| Compound | Space group | System | Method | Remark | Result | experimental value |
|---|---|---|---|---|---|---|
| trigonal AlGaInAs3 | P3m1 | neutral In-on-As antisite (next to 1 Al and 3 In), 24-site supercell, all Δμ = 0 relative to the elemental phases | PET-MAD-S 1.6 (machine-learned potential) | - | energy of formation 2.68 eV | - |
| HfSSe | P3m1 | sheet, 1 layer | PBE+rVV10L | - | electron affinity 5.03 eV | - |
| tetragonal Zn2CdMgTe4 | P-4m2 | neutral Te vacancy (next to 2 Mg and 2 Zn), 32-site supercell, all Δμ = 0 relative to the elemental phases | GGA-PBE | - | energy of formation 3.06 eV | - |
| monoclinic Sn2Pb3Se2S3 | C2/m | - | r²SCAN | - | atomic volume 27.0 A^3/atom | - |
| InPd | - | film, in (110) orientation,, thickness of about 14 Å, with substitution of the outermost In by Al | GGA-PBEsol | - | computed band-gap energy 0.00 eV | - |
| orthorhombic Cu5IrMoW | Amm2 | - | MS2 | - | density of states N(E) averaged over approximately E_F ± 0.4 eV 0.656 states/eV per atom | - |
| trigonal ZnHgMgS3(11-20) surface | P3m1 | 4.0-Å-thick slab | HSE06@PBE | - | ionisation energy 7.08 eV | - |
| monoclinic Bi2Sb2SeTe5 | P2/m | 2D form, layer count 2 | PBE+D3(BJ) | doubtful | cleavage energy E_cl 0.37 J m-2 | - |
| cubic Mg7Li | Im-3m | - | GGA-PBEsol | - | density of states N(E) averaged over approximately E_F ± 0.4 eV 0.381 states/eV per atom; ω_max(Γ) of the simulation cell 289.8 1/cm; mixing enthalpy (reference states: Li and Mg, both in space group Im-3m) -22.85 meV/atom | - |
| 2H-SiGe(10-10) surface | - | d_slab = 13.5 Å, hydrogen termination | r²SCAN | - | electron affinity 3.52 eV | - |
| trigonal WTaN2(11-20) surface | P3m1 | 6.1-Å-thick slab | GGA-PBEsol | - | ionisation energy 3.93 eV | - |
| SnSi2Ge | P3m1 | - | revTPSS | - | atomic volume 24.4 A^3/atom | - |
| ilmenite-type SnZnO3 | - | - | GGA-PBE | - | unit-cell parameter a 5.361 Å; unit-cell parameter c 14.26 Å; mass density 6.517 g/cc; nearest-neighbor distance averaged over all atoms 2.055 Å; minimum interatomic distance 2.053 Å | a = 5.284, c = 14.091 Å (powder, X-ray diffraction) |
| monoclinic TiZrO4(0 0 1) surface | P2_1 | 15.4-Å-thick slab | GGA-PBE | - | ionisation energy 4.25 eV | - |
| monoclinic Ni3MnF8 | P2/m | neutral F vacancy (site 4 of 4), 24-atom supercell | GGA-PBEsol | - | average nearest-neighbor outward relaxation at the defect site -0.022 Å; largest displacement magnitude among host-lattice atoms 0.115 Å | - |
| TiO2(B) | C2/m | (001) surface, 6.3 Å film | GGA-PBE | doubtful: it includes the strain energy of another functional's geometry | surface energy per unit area 0.32 J m-2 | TiO2 (rutile, P42/mnm): mean surface energy = 2.2 J/m² (calorimetry) |
| trigonal MgBeO2 | P3m1 | neutral O vacancy (next to 3 Be and 1 Mg), 36-site supercell, all Δμ = 0 relative to the elemental phases | r²SCAN | doubtful: it includes the strain energy of another functional's geometry | energy of formation 6.81 eV | - |
| orthorhombic PtIr | Pmmn | Cu-on-Pt substitution, 1 in every 16 substituted | PET-OMat-S (machine-learned potential) | - | substitutional energy -0.16 eV | - |
| rock-salt HfC | Fm-3m | - | LDA | - | polycrystalline Poisson's ratio ν (Hill average) 0.203; longitudinal sound speed in the polycrystalline material 6.359 km/s; speed of sound (shear waves, polycrystal) 3.883 km/s; Debye temperature from elastic constants 557.7 K | Poisson's ratio = 0.18 (cubic), Debye temperature = 549 K (NaCl type, calorimetric) |
| monoclinic Sn2S3Se | Cm | 2D form, layer count 2 | r2SCAN+D3(BJ) | doubtful | ionisation energy 6.46 eV | - |
| orthorhombic PtCoSi2(1 0 0) surface | Pmn2_1 | 6.8-Å-thick slab | PW91 | - | density of states N(E) averaged over approximately E_F ± 0.2 eV 0.557 states/eV per atom | - |
| In2AlSb2As | P3m1 | (11-20) surface, 6.6 Å film | GGA-PBE | - | ionisation energy 4.76 eV | - |
| orthorhombic Zr2BaCaO6 | Amm2 | - | r²SCAN | doubtful | orientationally averaged effective hole mass (harmonic average) 2.211 m_0 | - |
| trigonal Mo2W3C2P3 | P3m1 | Ta-on-Mo substitution (site 2 of 2), x_Ta = 25% | rev-vdW-DF2 | - | density of states N(E) averaged over approximately E_F ± 0.4 eV 0.345 states/eV per atom | - |